Calculated properties

According to HSE, trigonal MgGeTeO$_6$ (P312) has a calculated E$_{gap}$ of 4.70 eV.
According to r²SCAN, the (102) surface plane of tetragonal MnCo$_2$Ga$_4$ (P4/mmm) has an electron work function of 4.55 eV.
At the r2SCAN+rVV10 level, Y4In2O (I4/mmm) shows a net magnetization of 0.00 Bohr magnetons per atom.
At the HSE level, MgSc2S4 (Fd-3m) shows a calculated E$_g$^dir of 2.63 eV. In the lab, it shows a band gap of 3.0 eV (powder, 300 K, optical).
According to r²SCAN, tetragonal ZnSe$_2$ (P$\bar{4}$2$_1$m) has a shear modulus of 15 GPa and a Young's modulus of 35 GPa.
At the r²SCAN level, orthorhombic CuSiO$_3$ (Pmma) shows a density of 3.98 g/cm3, an energy above the convex hull of competing phases of 56 meV per atom and an E$_{coh}$ of 5.48 eV per atom.
According to the study of adsorption in BEEF-vdW (on RPBE's structures), the (301) surface plane of tetragonal HfPt$_8$ (I4/mmm) has a BEEF-vdW ensemble spread of the H* binding energy of 0.07 eV, a BEEF-vdW ensemble spread of the S* binding energy of 0.25 eV and a BEEF-vdW ensemble uncertainty in the adsorption energy difference between H and S of 0.24 eV.
According to HSE, defect chalcopyrite ZnGa$_2$S$_4$ (I$\bar{4}$) has a calculated E$_g$^dir of 3.60 eV and a calculated fundamental gap including spin–orbit effects of 3.56 eV.
According to optB86b-vdW, beta-GaS (P63/mmc) has a volume per atom of 21.9 Å3/atom. In the lab, it shows a volume of 21.57 Å³/atom (diffraction).
At the derived from HSE06, and from the study of doping limits (r2SCAN, against HSE06's band edges) level, In5P3Te3 (Pmm2) shows an energy difference between the n-type and p-type doping limits of 1.04 eV.
At the r²SCAN level, the (111) surface of TbTh3 (Pm-3m) shows a surface energy of 1.03 J m-2.
At the HSE level, the neutral sulfur vacancy ($\mathrm{V_{S}}$) in defect chalcopyrite CdAl$_2$S$_4$ (I$\bar{4}$) (at the S-rich extreme) shows a formation energy E$_f$ of 3.64 eV.